Simulation summary

orthorhombic Ga3AlP2As2 in Fmm2, neutral As antisite on the P site (As_P), calculated in a cell of 32 atoms | HSE | theoretical largest energy gap near the Fermi level: 1.910 eV | theoretical energy gap between occupied and unoccupied states: 1.910 eV
rhombohedral Ba2MgB2O6 in R-3m | DD-PBE0 | theoretical largest energy gap near the Fermi level: 7.910 eV | theoretical energy gap between occupied and unoccupied states: 7.910 eV
Sn4PtS10 in P-3m1, neutral Sn vacancy (site 2 of 2), 45-atom cell | RS-DDH+SOC | theoretical largest energy gap near the Fermi level: 0.873 eV | theoretical energy gap between occupied and unoccupied states: 0.873 eV
trigonal SrInGeH in P3m1 | HSE | theoretical largest energy gap near the Fermi level: 0.946 eV | theoretical energy gap between occupied and unoccupied states: 0.946 eV
Mg2Hg2ZnS5 in Cm | r²SCAN50 | theoretical largest energy gap near the Fermi level: 4.758 eV | theoretical energy gap between occupied and unoccupied states: 4.758 eV
orthorhombic CsNa2F3 (cesium sodium fluoride) in Immm, O substituting for F (O_F) (6-fold site), 1/15 substitution | r²SCANh (remark: doubtful) | theoretical largest energy gap near the Fermi level: 3.184 eV
monoclinic SrCuTaS4 (strontium copper tantalum sulfide) in P2_1/m | r²SCAN | theoretical largest energy gap near the Fermi level: 2.257 eV | theoretical energy gap between occupied and unoccupied states: 2.257 eV
triclinic Cu2HfSe2Te in P-1 | rMS-RPBEl | theoretical largest energy gap near the Fermi level: 0.257 eV | theoretical energy gap between occupied and unoccupied states: 0.257 eV
chalcopyrite AgGaSe2 in I-42d, Na substituting for Ga (Na_Ga), 1/10 substitution | r²SCAN+rVV10 | theoretical largest energy gap near the Fermi level: 0.899 eV | theoretical energy gap between occupied and unoccupied states: 0.000 eV; vs lab value: undoped AgGaSe2 (I-42d): band gap 1.83 eV (direct)
monoclinic Mg3S2Se in Cc | HSE | theoretical largest energy gap near the Fermi level: 4.099 eV | theoretical energy gap between occupied and unoccupied states: 4.099 eV
tetragonal CuHg2GaTe4 (copper mercury gallium telluride) in I-42m | HSE | theoretical largest energy gap near the Fermi level: 0.550 eV | theoretical energy gap between occupied and unoccupied states: 0.550 eV
monoclinic ordered Sn0.5Si2.5N4 in Pm, In substituting for Si (In_Si) (site 5 of 5), 1/10 substitution | HSE | theoretical largest energy gap near the Fermi level: 2.869 eV | theoretical energy gap between occupied and unoccupied states: 0.645 eV | total spin moment per cell: 1 μB | maximum local spin moment: 0.494 μB
tetragonal ordered Cd0.5Zn0.5Se in I-42d, neutral Zn antisite on the Cd site (Zn_Cd), calculated in a cell of 32 atoms | TM | theoretical largest energy gap near the Fermi level: 1.036 eV | theoretical energy gap between occupied and unoccupied states: 1.036 eV; vs lab value: undoped Cd0.5Zn0.5Se (alloy, F-43m): band gap 2.1 eV (experimental value quoted from Adachi's 2009 compilation)
tetragonal ordered Mg0.25Zn0.75S in I-42m | HSEsol | theoretical largest energy gap near the Fermi level: 3.472 eV | theoretical energy gap between occupied and unoccupied states: 3.472 eV; vs lab value: Mg0.25Zn0.75S (alloy, P63mc): band gap 3.95 eV (film, 300 K, optical transmission)
monoclinic ordered Hg0.6Zn0.4Se in Cm, Bi substituting for Hg (Bi_Hg) (site 2 of 3), 1/9 substitution | HSE | theoretical largest energy gap near the Fermi level: 0.445 eV | theoretical energy gap between occupied and unoccupied states: 0.000 eV
AuAgC4N4 in P2/c, As substituting for N (site 2 of 2), 1 in 16 | HSE | theoretical largest energy gap near the Fermi level: 3.638 eV | theoretical energy gap between occupied and unoccupied states: 3.638 eV
monoclinic ordered Cd0.4Hg0.6Te in Cm | r²SCANh | theoretical largest energy gap near the Fermi level: 0.517 eV | theoretical energy gap between occupied and unoccupied states: 0.517 eV
hexagonal diamond Si, substitutional Cd impurity (Cd_Si), 1/48 substitution | HSE (remark: doubtful) | theoretical largest energy gap near the Fermi level: 0.375 eV | total spin moment per cell: 2 μB; vs lab value: undoped Si (4-layer polytype, P63/mmc): band gap 1.2 eV (optical transmission)
TeO3 in R-3c, Si substituting for Te, 1 in 8 | DD-RSH-CAM (remark: doubtful) | theoretical largest energy gap near the Fermi level: 1.960 eV | theoretical energy gap between occupied and unoccupied states: 1.960 eV; vs lab value: undoped TeO3 (VF3-type rhombohedral (phase I, beta-TeO3), R-3c): band gap 3.25 eV (powder)
Ba2CaUO6 in P21/c, neutral U vacancy, 40-atom cell | HLE16 (remark: doubtful) | theoretical largest energy gap near the Fermi level: 0.887 eV
monoclinic ordered Ga0.5Al0.5As in Pm | GGA-PBEsol | theoretical largest energy gap near the Fermi level: 1.099 eV | theoretical energy gap between occupied and unoccupied states: 1.099 eV
orthorhombic Rb2CdGe (rubidium cadmium germanide) in Cmcm | HSE03 | theoretical largest energy gap near the Fermi level: 0.436 eV | theoretical energy gap between occupied and unoccupied states: 0.436 eV
tetragonal Ba2Ca2As2O in I4/mmm | HSE | theoretical largest energy gap near the Fermi level: 1.125 eV | theoretical energy gap between occupied and unoccupied states: 1.125 eV
monoclinic Cd6S5Se in Cm, neutral S vacancy (V_S) (site 4 of 5), calculated in a cell of 24 atoms | HSE06@PBE | theoretical largest energy gap near the Fermi level: 1.999 eV | theoretical energy gap between occupied and unoccupied states: 1.999 eV